Simulation summary

Compound & Symmetry & Case & Theory & Result & measured \\
\hline
α-PbF2 & Pnma & - & DFT-PBEsol & cell length a 6.395 Å; b-axis lattice constant 3.857 Å; c lattice constant 7.653 Å; ρ_calc 8.628 g/cm^3; average nearest-neighbor distance 2.415 Å; shortest interatomic distance d_min 2.402 Å & a = 6.447, b = 3.902, c = 7.651 Å (cotunnite (alpha), powder, 300 K, Pnma setting, x-ray diffraction, on the paper's own axes), density 8.24 g/cm³ (α, orthorhombic) \\
trigonal W2SSeTe2 & P3m1, trigonal & Sb replacing Te (site 1 of 2), substituted fraction x = 1/8 & r2SCAN+rVV10 & cell length a 3.396 Å; c lattice constant 13.36 Å; mean dopant-site bond length (CN = 3) 2.773 Å; ΔV/V (per-atom volumes) -0.172 % & - \\
tetragonal sodium octafluoroprotactinate(V) & I4/mmm, tetragonal & Sr replacing Na (site 1 of 2), substituted fraction x = 1/6 & DFT-PBEsol & cell length a 5.561 Å; c lattice constant 10.96 Å; mean dopant-site bond length (CN = 8) 2.440 Å; ΔV/V (per-atom volumes) 4.852 % & - \\
rhombohedral GaAlP2 & R3m, rhombohedral & Sn replacing P (next to 3 Al and 1 Ga), biaxially strained by +4.5% in the (0001) plane ({111} in cubic notation), substituted fraction 1/14 & DFT-PBEsol & cell length a 4.031 Å; c lattice constant 18.62 Å; mean dopant-site bond length (CN = 4) 2.625 Å; ΔV/V (per-atom volumes) 0.675 % & - \\
Sc2InAlN4 & Pmm2 & - & DFT-r2SCAN & cell length a 3.147 Å; b-axis lattice constant 4.496 Å; c lattice constant 6.255 Å & - \\
InGa2BP4 & P3m1 & Pb substituting for In, 1 in 4 & DFT-PBE & cell length a 3.799 Å; c lattice constant 12.79 Å; mean dopant-site bond length (CN = 4) 2.597 Å; ΔV/V (per-atom volumes) 0.933 % & - \\
monoclinic Ge3Si13 & Cm, monoclinic & - & DFT-PBE & cell length a 25.55 Å; b-axis lattice constant 3.903 Å; c lattice constant 6.761 Å & - \\
cubic trivanadium silicide & - & Ge replacing Si, substituted fraction x = 1/8 & DFT-r2SCAN & cell length a 4.690 Å; mean dopant-site bond length (CN = 12) 2.654 Å; ΔV/V (per-atom volumes) 0.468 % & - \\
monoclinic RuIr & C2/m, monoclinic & - & DFT-PBEsol & cell length a 8.906 Å; b-axis lattice constant 2.683 Å; c lattice constant 4.652 Å; ρ_calc 17.79 g/cm^3; average nearest-neighbor distance 2.668 Å; angle β between the conventional lattice vectors a and c 99.99 ° & - \\
BC2N & P2221 & - & DFT-PBE & cell length a 3.600 Å; b-axis lattice constant 3.649 Å; c lattice constant 3.606 Å & - \\
trigonal Al2PAs & P3m1, trigonal & Ge replacing Al (next to 3 As and 1 P), substituted fraction x = 1/18 & DFT-PBE & cell length a 3.976 Å; c lattice constant 6.515 Å; mean dopant-site bond length (CN = 4) 2.502 Å; ΔV/V (per-atom volumes) 0.404 % & - \\
Ge7C & P-43m & N substituting for C, 1 in 4 & DFT-PBEsol & cell length a 5.422 Å; mean dopant-site bond length (CN = 4) 2.129 Å; ΔV/V (per-atom volumes) 0.397 % & - \\
monoclinic chromium(II) fluoride & P21/c, monoclinic & Mn replacing Cr, -1.2% (100) epitaxial strain, dopant fraction 1/12 & DFT-PBEsol & cell length a 3.557 Å; b-axis lattice constant 4.615 Å; c lattice constant 5.445 Å; mean dopant-site bond length (CN = 4) 2.036 Å; ΔV/V (per-atom volumes) -0.706 % & - \\
orthorhombic ZrBeSi & Cmcm, orthorhombic & biaxially strained by +0.75% in the ordered crystal's own (10-10) plane & DFT-PBEsol & cell length a 3.743 Å; b-axis lattice constant 6.414 Å; c lattice constant 7.211 Å & - \\
trigonal Hf3ZrS4Se4 & P3m1, trigonal & P replacing S (next to 3 Hf), substituted fraction x = 1/12 & PBE+D3(BJ) & cell length a 7.310 Å; c lattice constant 5.888 Å; mean dopant-site bond length (CN = 3) 2.528 Å; ΔV/V (per-atom volumes) -1.102 % & - \\
rhombohedral MoCoNi3Si7 & R3m, rhombohedral & - & DFT-r2SCAN & cell length a 3.780 Å; c lattice constant 38.46 Å & - \\
Al5P3As2 & R3m & - & DFT-r2SCAN & cell length a 3.927 Å; c lattice constant 48.08 Å & - \\
baddeleyite-type TaNO & - & - & DFT-r2SCAN & cell length a 4.979 Å; b-axis lattice constant 5.043 Å; c lattice constant 5.196 Å; ρ_calc 10.89 g/cm^3; average nearest-neighbor distance 2.026 Å; angle β between the conventional lattice vectors a and c 99.58 ° & a = 4.967, b = 5.035, c = 5.183 Å (baddeleyite (monoclinic), 300 K, powder XRD, on the paper's own axes) \\
trigonal InGa3Te4 & P3m1, trigonal & Zn replacing Ga (site 1 of 3), substituted fraction x = 1/12 & PBE+D3(BJ) & cell length a 4.145 Å; c lattice constant 16.45 Å; mean dopant-site bond length (CN = 4) 2.627 Å; ΔV/V (per-atom volumes) -1.227 % & - \\
orthorhombic Al2Sc3N5 & Immm, orthorhombic & - & DFT-PBEsol & cell length a 3.034 Å; b-axis lattice constant 4.389 Å; c lattice constant 15.16 Å; ρ_calc 4.258 g/cm^3; average nearest-neighbor distance 2.106 Å; avg. distance from Al to its 6 NNs 2.107 Å & - \\
tetragonal InYAl2N4 & P-42m, tetragonal & - & DFT-PBE & cell length a 4.718 Å; c lattice constant 4.900 Å & - \\
tetragonal Mg2SnPCl3 & P4/mmm, tetragonal & - & DFT-PBE & cell length a 5.446 Å; c lattice constant 5.599 Å & - \\
Y2PtNiBi2 & R3m & Co substituting for Ni, 1 in 4 & DFT-PBE & cell length a 4.680 Å; c lattice constant 23.00 Å; mean dopant-site bond length (CN = 8) 2.814 Å; ΔV/V (per-atom volumes) -0.132 % & - \\
GaAl2N3 & P2 & O substituting for N (next to 2 Al and 2 Ga), 1 in 12 & DFT-r2SCAN & cell length a 4.424 Å; b-axis lattice constant 4.430 Å; c lattice constant 6.987 Å; mean dopant-site bond length (CN = 4) 1.986 Å; ΔV/V (per-atom volumes) 0.916 % & - \\